First-principles data

We ran r²SCAN on a MoAl₆O₁₂(0001) slab (R3̄) and found that its E_surf is 1.24 J m⁻².

We ran r2SCAN+rVV10 on FeCo₂Se₃ (R3̄c) and found that its average volume per atom is 16.5 Å^3/atom.

We ran HSE on Al₂YO₃N (Cmcm) and found that its calculated direct band gap is 4.02 eV.

We ran r2SCAN+rVV10 on MoCs₈As₁₄O₄ (C2) and found that its average volume per atom is 33.7 Å^3/atom.

We ran PBEsol+DMFT at 600 K with a fixed double counting, paramagnetic on MoBaO₃ (P6₃/mmc) (double counting: fixed, bands: pbesol, kelvin: 600) and found that its DMFT-calculated electronic gap of the paramagnet is 0.0 eV, its m*/m_band (DMFT) is 1.58, its coefficient of the T-linear electronic heat capacity per formula unit in DMFT is 9.6 mJ/(mol K²), its maximum persistent local moment μ_loc (one Cartesian component, paramagnetic DMFT) is 0.53 μ_B and its largest equal-time local moment ⟨m_z²⟩^(1/2) from dynamical mean-field theory (DMFT) is 1.75 μ_B.

We ran r2SCAN+U on Na11Cu7O12 (Cm) and found that its largest site-resolved magnetic moment is 0.62 μ_B, its magnetic polarization J is 0.00 T and its E(lowest non-FM order) − E(FM) is -5 meV per magnetic atom.

Experimentally, AlPO4 (P3121) has an electronic permittivity of 2.35 (along c, optical value quoted from Weber's handbook). When berlinite (aluminium orthophosphate) (P3₁21) is calculated with r²SCAN, the clamped-ion permittivity ε_∞ computed with the r2SCAN functional is 2.32.

When Sn₇InV₁₄Nb₁₀H₂ (Cmmm) is calculated with r²SCAN, the ΔE_f is -0.14 eV per atom.

Measurements on NiSb (P63/mmc) find a formation enthalpy of -66 kJ/mol (298 K, thermochemical tables). We ran r2SCAN+rVV10 on breithauptite (nickel monoantimonide) (P6₃/mmc) and found that its ΔE_f is -0.27 eV per atom.

In experiments on In2O3 (Ia-3), the density is 7.08 g/cm³ (298 K) and the cohesive energy is 4.46 eV per atom (heats of formation). We ran r²SCAN on bixbyite diindium trioxide and found that its calculated density is 7.04 g/cm3 and its atomization energy per atom is 4.51 eV per atom.

When KTlBiF6 (P31c) is calculated with r²SCAN, the shear elastic modulus is 21 GPa and the modulus of elasticity in tension is 54 GPa.

When Cr₃GeC (Cmcm) is calculated with GGA-PBEsol, the K_0 is 222 GPa.

We ran GGA-PBEsol on an AuBiCeSrO₆(111̄) slab (Pm) and found that its E_surf is 0.84 J m⁻².

When Al₂Be₇CuMn₂ (R3̄m) is calculated with r²SCAN, the magnetic moment is 0.00 μB per atom.

We ran r2SCAN+U on CrCu₂O₅ (C2/m) and found that its K_0 is 71 GPa.

We ran HSEsol on Ag₂LiF₆ (C2/c) and found that its calculated energy band gap is 2.21 eV.

When Sr₅C₂Te (Imm2) is calculated with r²SCAN, the magnetic moment is 0.00 μB per atom.

We ran derived from diffusion Monte Carlo on cohesion (with LDA's fixed nodes) and from the RPA on formation and cohesion (on r2SCAN's orbitals) on BaAl2Si2O8 (P-3) and found that its RPA underestimation of the cohesive energy is 0.36 eV per atom.

When Zn₂Pt₂Mn₄C (P4/mmm) is calculated with r²SCAN, the average volume per atom is 13.8 Å^3/atom.

When ScHfC₂N₅ (P1) is calculated with r2SCAN+rVV10, the calculated density is 4.49 g/cm3, the energy above the convex hull of competing phases is 39 meV per atom and the atomization energy per atom is 6.62 eV per atom.

When VCr2B4 (Immm) is calculated with r²SCAN, the ΔE_f is -0.58 eV per atom.

We ran r2SCAN+rVV10 on KSb (P21/c) and found that its magnetic moment is 0.00 μB per atom.

When Ti₂NiTe₅ (Cmcm) is calculated with r2SCAN+rVV10, the calculated density is 6.19 g/cm3, the energy above the convex hull of competing phases is 35 meV per atom, the atomization energy per atom is 4.05 eV per atom and the N(E_F) is 0.42 per eV per atom.

When Al₄GeC₂ (P6₃/mmc) is calculated with r²SCAN, the calculated density is 3.39 g/cm3, the energy above the convex hull of competing phases is 102 meV per atom, the atomization energy per atom is 4.83 eV per atom and the N(E_F) is 0.13 per eV per atom.

We ran r2SCAN+rVV10 on TaRuHfO₇ (P2₁/c) and found that its ΔE_f is -2.60 eV per atom.

We ran r²SCAN on AlN3 (C2) and found that its calculated density is 0.43 g/cm3, its energy above the convex hull of competing phases is 1370 meV per atom and its atomization energy per atom is 3.94 eV per atom.

When the (10-17) surface of Mg2FeOsO6 (R3) is calculated with r2SCAN+U (remark: may be polar), the E_surf is 1.40 J m⁻².

When a hexagonal magnesium boronitride(202̄1) slab is calculated with r²SCAN (remark: may be polar), the E_surf is 1.37 J m⁻².

We ran r²SCAN on Mg₂O (P4/nmm) and found that its average volume per atom is 13.5 Å^3/atom.

We ran r2SCAN+U on Sr2YGaO5 (C2/m) (no spin) and found that its average volume per atom is 14.2 Å^3/atom.

We ran r2SCAN, at 300 K with vibrations on Cr₇Lu₂N₉ (R3̄) and found that its r2SCAN volume at 300 K including vibrational effects is 9.89 Å^3/atom.

We ran r²SCAN on bismuth orthoniobate (BiNbO₄) (P1̄) and found that its K_0 is 88 GPa.